Computed values

Ruddlesden-Popper strontium orthostannate (I4/mmm, tetragonal), (100) in-plane biaxial strain of -2.4% by PBE => volume 15.2 Å³/atom
L12 Pd3Sn (Pm-3m, cubic), uniaxial strain ∥ [111]: +1%, transverse dimensions constant by rev-vdW-DF2 (remark: without LO-TO splitting) => highest zone-center phonon 197 cm-1
thortveitite-type cadmium pyroarsenate by PBEsol => volume 13.9 Å³/atom [experiment: volume 13.55 Å³/atom (293 K, diffraction)]
tetranickel nitride (P-43m, cubic), (001) biaxial strain, ε_∥ = +2%, ε_⊥ = 0 by PBE => density of states within about 0.2 eV of the Fermi level 0.975 states/eV per atom, energy relative to the unstrained cell 9.147 meV/atom, mean in-plane stress, positive in tension 6.396 GPa
Li4Ag2ZnGe (R3m, rhombohedral), -0.75% strain applied along the [0001] axis by PBEsol => lattice constant a 4.380 Å, lattice constant c 21.25 Å, density 5.382 g/cm³, mean distance to the nearest neighbour 2.627 Å, shortest distance from Ge to its first shell of neighbours 2.636 Å, longest distance from Ge to its first shell of neighbours 2.678 Å
demicheleite-(Br) (bismuth sulfobromide) by PBE+D4 => theoretical smallest direct gap 1.990 eV [experiment: BiSBr (Pnma): smallest direct gap 2.25 eV (nanostructure, optical absorption)]
Zn3O2S (Imm2, orthorhombic), under an applied pressure of 3 GPa by HSE06@PBE => theoretical smallest direct gap 1.713 eV
Sn3SiO8 (Cmmm, orthorhombic), uniaxial strain ∥ [001]: +3%, transverse dimensions constant by SevenNet-0 (machine-learned potential) => energy relative to the unstrained cell 12.15 meV/atom, uniaxial stress, positive in tension 11.03 GPa
Ca2H3PO6 (P-62m, hexagonal), +1.2% strain applied along the [0001] axis by LDA => volume 9.8 Å³/atom
BaTlVO4 (Pnma) by PBE+U => lattice constant a 7.984 Å, lattice constant b 6.032 Å, lattice constant c 10.58 Å [experiment: a = 7.889, b = 5.889, c = 10.397 Å (diffraction, on the paper's own axes)]
AgCuO (Cmcm, orthorhombic), (100) in-plane biaxial strain of +3% by GLLB-SC => hole mass (harmonic mean over directions) 1.044 m_e
MnReS4 (P2/m, monoclinic) by LAK => magnetic moment 0.16 μB/atom
Al4PAs3 (R3m), +3% biaxial strain in the (0001) plane by PBEsol => lowest optical phonon at the zone centre (negative if imaginary) 60.37 cm⁻¹, mean electronic relative permittivity 9.526, long-wavelength refractive index (mean over directions) 3.086
β-copper(I) chloride, (0001) in-plane biaxial strain of -1% by PBE => lowest optical phonon at the zone centre (negative if imaginary) 35.90 cm⁻¹
4H-Ag (P63/mmc) by WC => volume 16.9 Å³/atom [experiment: volume 18.04 Å³/atom (diffraction)]
NaYbS2 (R-3m, rhombohedral), +1% strain applied along the [0001] axis by r2SCAN (remark: 4f levels left out) => theoretical band gap 2.75 eV [experiment: unstrained NaYbS2 (R-3m): band gap 2.7 eV (optical absorption)]